Simulation summary

Formula; Symmetry; Case; Theory; Result; experiment
rhombohedral ordered In₀.₂Ga₀.₈As₀.₈Sb₀.₂; R3m; -; DFT-PBEsol; "unit-cell parameter a 4.134 Å; length of lattice vector c 50.67 Å; theoretical density 5.416 g/cm^3; mean NN distance 2.488 Å"; -
trigonal NbW₃S₇Se; P3m1; +2% uniaxial strain along [1-100]; PBE+D3(BJ); "unit-cell parameter a 3.248 Å; length of lattice vector c 24.18 Å; theoretical density 7.215 g/cm^3; mean NN distance 2.432 Å; smallest first-neighbour distance of sulfur 2.408 Å; maximum first-shell S–neighbour separation r_max 2.457 Å"; -
monoclinic ordered In₀.₂₅Ga₀.₇₅As₀.₇₅Sb₀.₂₅; Cm; +3% uniaxial strain along [001]; DFT-r2SCAN; "unit-cell parameter a 13.74 Å; b lattice parameter 4.138 Å; length of lattice vector c 7.450 Å; theoretical density 5.331 g/cm^3; mean NN distance 2.514 Å; smallest first-neighbour distance of arsenic 2.443 Å"; -
trigonal ordered Hg₀.₆₂₅Zn₀.₃₇₅S₀.₈₇₅Se₀.₁₂₅; P3m1; -0.5% biaxial strain in the (11-20) plane; DFT-PBE; "unit-cell parameter a 4.088 Å; length of lattice vector c 27.13 Å; theoretical density 6.320 g/cm^3; mean NN distance 2.481 Å; smallest first-neighbour distance of sulfur 2.344 Å; maximum first-shell S–neighbour separation r_max 2.577 Å"; -
orthorhombic DyEu₂In₃Pb₂; Cmcm; -; PBE+U; "unit-cell parameter a 10.37 Å; b lattice parameter 8.423 Å; length of lattice vector c 10.91 Å"; -
orthorhombic ordered Ba₀.₅Sr₀.₅TiO₃; Imm2; +2.4% biaxial strain in the (010) plane; DFT-PBE; "unit-cell parameter a 5.830 Å; b lattice parameter 7.801 Å; length of lattice vector c 5.870 Å; theoretical density 5.184 g/cm^3; mean NN distance 2.042 Å; smallest first-neighbour distance of barium 2.772 Å"; -
hexagonal Ho₂TbCo₉Sn₆; P6̄2m; -; DFT-PBE; "unit-cell parameter a 9.163 Å; length of lattice vector c 4.270 Å"; -
Nb4SiCN2; C2/m; +1.5% biaxial strain in the (001) plane; DFT-PBE; "unit-cell parameter a 10.48 Å; b lattice parameter 3.140 Å; length of lattice vector c 6.861 Å; theoretical density 6.557 g/cm^3; mean NN distance 2.207 Å; smallest first-neighbour distance of carbon 2.113 Å"; -
tetragonal La₆PbSn; P4/mmm; -; DFT-PBE; "unit-cell parameter a 5.067 Å; length of lattice vector c 10.15 Å; theoretical density 7.386 g/cm^3; mean NN distance 3.567 Å"; -
monoclinic Ti₄W₃IrSi₈; Pm; at 12 GPa; DFT-PBEsol; "unit-cell parameter a 5.807 Å; b lattice parameter 3.896 Å; length of lattice vector c 9.443 Å; theoretical density 9.017 g/cm^3; mean NN distance 2.445 Å; smallest first-neighbour distance of iridium 2.465 Å"; -
orthorhombic NbW₂MoS₈; Pmm2; +3% biaxial strain in the (010) plane; r2SCAN+D3(BJ); "unit-cell parameter a 3.309 Å; b lattice parameter 12.09 Å; length of lattice vector c 5.735 Å; theoretical density 5.882 g/cm^3; mean NN distance 2.433 Å; smallest first-neighbour distance of sulfur 2.420 Å"; -
wurtzite CdTe; -; -; DFT-PBEsol; "unit-cell parameter a 4.569 Å; length of lattice vector c 7.494 Å; theoretical density 5.884 g/cm^3; mean NN distance 2.801 Å; smallest first-neighbour distance of cadmium 2.801 Å; maximum first-shell Cd–neighbour separation r_max 2.805 Å"; a = 4.57, c = 7.47 Å (wurtzite, 298 K), density 5.9 g/cm³ (wurtzite, 300 K)
delta-MoN; P6₃mc; -2% biaxial strain in the (0001) plane; DFT-PBE; "unit-cell parameter a 5.638 Å; length of lattice vector c 5.730 Å; theoretical density 9.260 g/cm^3; mean NN distance 2.139 Å; smallest first-neighbour distance of molybdenum 2.122 Å; maximum first-shell Mo–neighbour separation r_max 2.216 Å"; "unstrained MoN (hexagonal): density 9.2 g/cm³ (298 K); unstrained MoN (hexagonal, N superlattice, P63mc): a = 5.725, c = 5.608 Å"
NiAs-type TiAs; -; -0.8% biaxial strain in the (0001) plane; DFT-r2SCAN; "unit-cell parameter a 3.641 Å; length of lattice vector c 6.086 Å; theoretical density 5.836 g/cm^3; mean NN distance 2.595 Å; smallest first-neighbour distance of titanium 2.595 Å; maximum first-shell Ti–neighbour separation r_max 2.595 Å"; unstrained TiAs (β, NiAs type, P63/mmc): a = 3.64, c = 6.15 Å
rutile MoO2; P42/mnm; -1% uniaxial strain along [110]; DFT-PBE; "unit-cell parameter a 4.643 Å; length of lattice vector c 3.210 Å; theoretical density 6.141 g/cm^3; mean NN distance 2.005 Å; smallest first-neighbour distance of molybdenum 1.996 Å; maximum first-shell Mo–neighbour separation r_max 2.056 Å"; "unstrained MoO2 (P42/mnm): a = 4.847, c = 2.814 Å (diffraction); unstrained MoO2 (monoclinic, P21/c): density 6.44 g/cm³"
trigonal ordered Ga₀.₇₅Al₀.₂₅N; P3m1; +1% biaxial strain in the (0001) plane; DFT (LDA); "unit-cell parameter a 3.171 Å; length of lattice vector c 10.15 Å; theoretical density 5.485 g/cm^3; mean NN distance 1.920 Å; smallest first-neighbour distance of gallium 1.933 Å; maximum first-shell Ga–neighbour separation r_max 1.946 Å"; -